DFT results

Task: estimate the r2SCAN+D3(BJ) result for Zn2SeS [No. 115] (3/3 superlattice).
Answer: hole effective mass (harmonic mean over directions) 0.390 m0

Task: estimate the r2SCAN result for FeMoV3Ti3 [No. 148] (2/2 superlattice).
Answer: calculated energy gap 0.00 eV

Task: estimate the BEEF-vdW result for NbTaZrN [No. 99] (1/1 superlattice) (remark: doubtful: it includes the strain energy of another functional's geometry).
Answer: formation energy from the elements -0.80 eV atom⁻¹

Task: estimate the HSE06 result for Bi2Zn2CaBaH2 [No. 6] (2/2 superlattice).
Answer: formation energy from the elements -0.57 eV atom⁻¹

Task: estimate the r2SCAN result for PtIrW2 [No. 25] (3/3 superlattice).
Answer: formation energy from the elements -0.28 eV atom⁻¹

Task: estimate the r2SCAN+rVV10 result for GaInZr2 [No. 65].
Answer: spectral reflectance at 589 nm 47.91 %, RI at 589 nm 3.135, extinction coefficient k at 589 nm 2.642, RI at 193 nm 1.591 and extinction coefficient k at 193 nm 2.594

Q: What does PET-OMAD-S (machine-learned potential) give for ZrAuGa [P63/mmc]?
A: The G_H is 55.64 GPa, the E_VRH is 145.6 GPa, the C11 is 244.3 GPa, the C12 is 100.5 GPa, the C13 is 96.26 GPa and the C33 is 130.2 GPa.

Q: What does HSE06 give for Ba2AlGaSn2H2 [P3m1] (2 + 2 superlattice)?
A: The average volume per atom is 24.2 Å^3/atom.

Task: estimate the PBEsol result for SnHf3 [No. 223].
Answer: average volume per atom 21.0 Å^3/atom

Task: estimate the r2SCAN result for MnRb2Br2Cl2 [No. 139] (1/1 superlattice) (remark: not the ground state).
Answer: B_0 22 GPa

Q: What does PBEsol give for SnGeS4 [No. 17] (2/2 superlattice)?
A: The B_0 is 17 GPa.

Q: What does WC give for FeB-type TiSi?
A: The mean density of states in a window of roughly ±0.4 eV centred on E_F is 0.417 states/eV per atom.

Q: What does r2SCAN give for V6MoFe [Pm-3]?
A: The mean density of states in a window of roughly ±0.4 eV centred on E_F is 1.030 states/eV per atom.

Task: estimate the PBEsol result for a sheet of PbAt2 (two layers, turned 180°, At over At).
Answer: calculated energy gap 1.76 eV

Q: What does WC give for In4SbAs2P [Pm] (2 + 2 superlattice) (remark: doubtful: it includes the strain energy of another functional's geometry)?
A: The formation energy from the elements is -0.14 eV atom⁻¹.

Q: What does PBEsol give for wurtzite GaN?
A: The average volume per atom is 11.4 Å^3/atom.
In experiments on GaN (P63mc), the volume is 11.52 Å³/atom (diffraction).

Q: What does r2SCAN give for Ru2Mn2ScLuGe4 [No. 21]?
A: The average volume per atom is 16.7 Å^3/atom.

Task: estimate the TPSS result for Al2Ni4Ru2C [No. 123].
Answer: spectral reflectance at 589 nm 57.46 %, RI at 589 nm 2.637, extinction coefficient k at 589 nm 3.401, RI at 193 nm 2.135 and extinction coefficient k at 193 nm 1.941

Q: What does PET-MAD-S 1.6 (machine-learned potential) give for Ca2MgBeSb2H2 [P3m1] (1 + 1 superlattice)?
A: The B_0 is 44 GPa.

Task: estimate the rVV10 result for FeZr3Hf3Se2 [No. 157] (2/2 superlattice).
Answer: average volume per atom 19.6 Å^3/atom

Task: estimate the LDA result for a sheet of CrSCl (two monolayers in the same orientation, chlorine above chromium) (remark: doubtful).
Answer: ionization energy 6.33 eV

Task: estimate the LDA result for MgSe [No. 136] (remark: doubtful: it includes the strain energy of another functional's geometry).
Answer: formation energy from the elements -1.20 eV atom⁻¹
When MgSe (Fm-3m) is measured, the formation enthalpy is -293 kJ/mol (powder, tabulated experimental enthalpy).

Task: estimate the OFR2 result for GaAlNi2Pd2Pt2 [No. 47] (2/2 superlattice).
Answer: mean density of states in a window of roughly ±0.4 eV centred on E_F 0.749 states/eV per atom, degree of spin polarisation around E_F -30.66 % and largest on-site spin moment 0.513 Bohr magnetons

Q: What does PBEsol+DMFT give for oP10-CrB4?
A: The largest local d moment surviving at long times in the paramagnet is 0.069 Bohr magnetons, the largest instantaneous d-shell magnetic moment is 1.771 Bohr magnetons and the mass enhancement factor is 1.110.

Task: estimate the HSE06+BSE result for 3R-AlCuO2.
Answer: E_b^exc of the direct-exciton ground state 0.596 eV, optical gap (lowest bright exciton) 3.609 eV, threshold energy for strong absorption (10 per micrometer) 3.377 eV, spectral reflectance at 589 nm 17.87 % and RI at 589 nm 2.464

Task: estimate the SCAN result for SnAuPd2 [No. 225].
Answer: formation energy from the elements -0.38 eV atom⁻¹

Q: What does TM give for B2 FeV?
A: The mean density of states in a window of roughly ±0.4 eV centred on E_F is 1.154 states/eV per atom, the degree of spin polarisation around E_F is 53.98 % and the largest on-site spin moment is 1.081 Bohr magnetons.
In experiments on it, the ordered moment is 1.14 μB (CsCl type, ordered, for Fe, approximate, derived from sublattice moments of 80% ordered sample).

Task: estimate the PBEsol result for AlMoVNb [No. 40].
Answer: average volume per atom 15.2 Å^3/atom

Task: estimate the MACE-MPA-0 (machine-learned potential) result for GaAlAu2Ba [No. 25] (1/1 superlattice).
Answer: formation energy from the elements -0.59 eV atom⁻¹

Q: What does PBEsol give for Co8N [Fm-3m]?
A: The mean density of states in a window of roughly ±0.4 eV centred on E_F is 1.081 states/eV per atom, the degree of spin polarisation around E_F is -49.88 % and the largest on-site spin moment is 1.911 Bohr magnetons.

Q: What does r2SCAN give for Cs2NiRhS4 [P2/m] (3 + 3 superlattice)?
A: The density is 5.179 g/cm3, the average distance from each atom to its closest neighbor is 2.637 Å, the a is 6.403 Å, the b-axis lattice constant is 11.16 Å, the c is 7.766 Å and the angle between the a and c axes of the conventional cell is 105.6 degrees.

Q: What does SevenNet-l3i5 (machine-learned potential) give for HfCrCN [No. 119] (1/1 superlattice)?
A: The G_H is 105.0 GPa, the E_VRH is 269.4 GPa, the max. Γ phonon freq. (computed cell) is 603.1 cm⁻¹, the Poisson's ratio (Voigt–Reuss–Hill average) is 0.282, the longitudinal sound speed in the polycrystalline material is 5.879 km/s and the transverse acoustic velocity v_T in polycrystalline form is 3.237 km/s.